Simulation summary

Compound & Space group & System & Method & Remark & Result & observed \\
\hline
rhombohedral SrCd$_4$S$_5$ & R$\bar{3}$m & - & DFT-LDA & - & calculated band-gap energy 0.64 eV & - \\
trigonal In$_5$GaN$_5$Sb & P3m1 & - & HSE06 hybrid DFT & - & calculated band-gap energy 0.00 eV & - \\
hexagonal ordered In$_{0.5}$Ga$_{0.5}$Se & P6$_3$mc & - & PET-OMat-S+D3(BJ) (machine-learned potential) & - & single-crystal elastic constant C44 8.83 GPa; VRH Poisson's ratio 0.276 & - \\
monoclinic RhCoAl$_2$ & C2/m & - & PET-OMat-S (machine-learned potential) & not the ground state & E$_f$ -0.49 eV atom⁻¹ & - \\
ScAlO3 & Cm & - & DFT-LDA & doubtful: it includes the strain energy of another functional's geometry & E$_f$ -3.54 eV atom⁻¹ & - \\
tetragonal MgGeSi$_2$P$_4$ & I$\bar{4}$ & - & r2SCAN meta-GGA & - & density of states within about 0.2 eV of the Fermi energy 0.212 states/eV per atom & - \\
trigonal NiRhAl$_3$ & P3m1 & - & SevenNet-l3i5 (machine-learned potential) & - & E$_f$ -0.78 eV atom⁻¹ & - \\
ZnHgSTe & R3m & - & Stillinger-Weber (force field) & without LO-TO splitting & highest-frequency Γ mode without LO–TO splitting 400 1/cm & - \\
orthorhombic V$_2$GeO$_4$F$_2$ & Pnma & - & vdW-DF-C09 & - & largest on-site spin moment 1.815 μ_B & - \\
SnGeSSe & - & sheet & HSEsol & doubtful & ionization potential 4.97 eV & - \\
monoclinic MgZnSi$_2$N$_4$ & P2$_1$ & - & DFT (PBE) & - & V/N 10.7 Å³/atom & - \\
Au & - & - & PBE+D3 & - & V/N 17.2 Å³/atom & volume 16.96 Å³/atom (diffraction) \\
h-ScN & P63/mmc & -3% uniaxial strain along [0001] & revPBE+D3(BJ)-ATM & - & frequency of the lowest Γ-point optical mode (negative values denote imaginary frequencies) 285.3 1/cm & - \\
PbGe & P63mc & - & DFT (PBEsol) & - & V/N 31.5 Å³/atom & - \\
cubic VNiSi & F$\bar{4}$3m & - & PET-OMat-S (machine-learned potential) & - & bulk elastic modulus 158 GPa & - \\
trigonal GaAl$_5$P$_6$ & P3m1 & on the lattice of GaAl5As6 & HSE06@PBE & - & calculated direct band gap 2.214 eV & - \\